Within TPSS, Pb3 S2 Se1 (10-10) in P-3m1 (3.7 Å thick layer) is found to have a VBM depth below vacuum of 4.26 eV.
Within PW91, ordered TaAs0.5P0.5 (010) in Imm2 (6.8 Å thick layer) is found to have an E_vac − EF of 4.78 eV.
Within DFT-PBEsol, Mg1 Te3 Zn2 (11-20) in P3m1 (8.9 Å thick layer) is found to have a VBM depth below vacuum of 5.47 eV.
monoclinic CoGe (100) (5.7 Å thick layer) was studied in DFT-PBEsol, where its surface energy σ equals 2.04 J/m².
The H(i)^0 defect in As2 Ba1 Pd2 in P4/mmm (calculated in a cell of 30 atoms) was studied in DFT-PBE, where its electronic density of states near the Fermi level (within about 0.4 eV) equals 0.368 states/eV per atom.
scheelite-type NaO4I (001) (11.4 Å thick layer) was studied in DFT-r2SCAN, where its VBM depth below vacuum equals 8.68 eV.
Within MACE-MPA-0 (machine-learned potential), a neutral Ge-on-Hf antisite in HfGeO4 in I41/a (24-atom cell, from the pure elements) is found to have a defect formation energy of 8.15 eV.
AgHF2 in R-3m was studied in DFT-HSE06, where its theoretical energy band gap equals 3.71 eV.
Within RPBE, pyrite-type SnO2 (001) (5.1 Å thick layer) (remark: doubtful: it includes the strain energy of another functional's geometry) is found to have a surface energy σ of 1.07 J/m².
The (001) surface of NaBH4 in P42/nmc (8.7 Å film) was studied in PBEsol+D3(BJ), where its theoretical smallest direct gap equals 5.769 eV.
Within DFT-PBE, Ge1 N2 O1 Si1 (010) in Cc (5.7 Å thick layer) is found to have a VBM depth below vacuum of 6.36 eV.
A two-dimensional crystal of Mo1 S2 Se2 W1 in Cm (3-layer-thick film) was studied in HSE03, where its theoretical smallest direct gap equals 1.759 eV. Experiment gives Mo1 S2 Se2 W1 (alloy, P63/mmc) an optical gap of 1.74 eV (nanostructure, UV-Vis absorbance).
NaRhO2 in R-3m was studied in DFT-HSE06, where its theoretical energy band gap equals 3.14 eV. As measured, it has a band gap of 1.8 eV (298 K, UV-vis diffuse reflectance).
Nb1 Re1 Si4 (100) in C2/m (4.0 Å thick layer) was studied in DFT-PBE, where its electronic density of states near the Fermi level (within about 0.2 eV) equals 1.054 states/eV per atom.
Within r2SCAN+SOC, Al4 Cu1 Ru1 in P4/nmm (remark: doubtful: it includes the strain energy of another functional's geometry) is found to have a heat of formation of -0.28 eV atom⁻¹.
ordered Zr0.5Ti0.5N (11-20) in R-3m (6.2 Å thick layer) was studied in DFT (LDA), where its surface energy σ equals 3.09 J/m².
Within DFT-PBEsol, TiNbCu4 in Amm2 is found to have a unit-cell parameter a of 4.355 Å, a lattice parameter b of 8.091 Å, a cell parameter along the c axis of 4.526 Å, a ρ_calc of 8.224 g/cm^3, an average nearest-neighbour interatomic distance of 2.567 Å and a minimum distance between any two atoms of 2.550 Å.
Within DFT-PBE, the (110) surface of SnSiO4 in C2221 (5.1 Å film) is found to have a theoretical energy band gap of 2.64 eV.
Within DFT-PBE, a (11-20) thin film of As1 Sb1 (~10 Å thick, outermost Sb replaced by Bi) is found to have an E_vac − EF of 4.23 eV.
Within HSE06@PBE, a two-dimensional crystal of Pt1 S2 Se2 Sn1 in Pm (2-layer-thick film) is found to have a theoretical energy band gap of 1.53 eV.
A two-dimensional crystal of Ag1 B1 P2 S6 in C2 (1 monolayer) was studied in HSE06@PBE, where its theoretical smallest direct gap equals 2.311 eV.
The V(La)^0 defect in Cu2 Ge2 La1 in I4/mmm (25-atom cell, chemical potentials of the pure elements) was studied in WC (remark: doubtful: it includes the strain energy of another functional's geometry), where its defect formation energy equals 4.99 eV.
Within r2SCAN+rVV10, Mo1 S2 Se2 Ta1 in P3m1 (with -1.5% equibiaxial strain applied parallel to (0001)) is found to have an electronic density of states near the Fermi level (within about 0.4 eV) of 0.339 states/eV per atom.
The (010) surface of TaWMo2Si8 in Cmm2 (11.8 Å film) was studied in DFT-PBEsol, where its electronic density of states near the Fermi level (within about 0.2 eV) equals 0.400 states/eV per atom.
Within DFT-r2SCAN, Cu2 O3 Sr1 (100) in Cmmm (7.8 Å thick layer) is found to have an average nearest-neighbour interatomic distance of 1.981 Å, a vertical distance between the film's topmost and bottommost nuclei of 5.973 Å and a minimum distance between any two atoms of 1.863 Å.
Within PET-OMAD-S (machine-learned potential), ordered PdSi0.25Ge0.75 in R3 is found to have a maximum phonon frequency at Γ (simulation cell) of 305.6 cm^-1 and a mixing enthalpy with respect to P213 PdSi and P213 PdGe of 4.159 meV atom⁻¹.
Within HSE06@PBE, a (110) thin film of Cd1 Te1 (film thickness ~9 Å) is found to have a theoretical smallest direct gap of 2.154 eV.
Ag1 Sr1 Zn2 (110) in P4/mmm (4.9 Å thick layer) was studied in DFT-PBEsol, where its electronic density of states near the Fermi level (within about 0.2 eV) equals 0.570 states/eV per atom.
Within DFT-PBEsol, Li1 Zn1 in Pm-3m is found to have an electronic density of states near the Fermi level (within about 0.2 eV) of 0.304 states/eV per atom and an average Fermi velocity of 10.50 10⁵ m/s.
A (0001) thin film of Fe3 Sn1 (~8 Å thick, outermost Sn replaced by Ge) was studied in PW91, where its electronic density of states near the Fermi level (within about 0.2 eV) equals 0.708 states/eV per atom, its near-EF spin polarization equals -22.77 % and its largest atomic spin magnetic moment equals 2.429 Bohr magnetons.
A two-dimensional crystal of Bi2 Sb2 Se1 Te5 in Pm (1 monolayer) was studied in DFT (LDA), where its heat of formation equals -0.11 eV atom⁻¹.
Co1 Nb1 O4 (100) in C2/m (17.3 Å thick layer) was studied in PET-MAD-S 1.6 (machine-learned potential) (remark: doubtful: the cells may differ in a second way, such as a distortion that only some of them made, so their differences needn't come from the stated change), where its surface energy σ equals 1.43 J/m².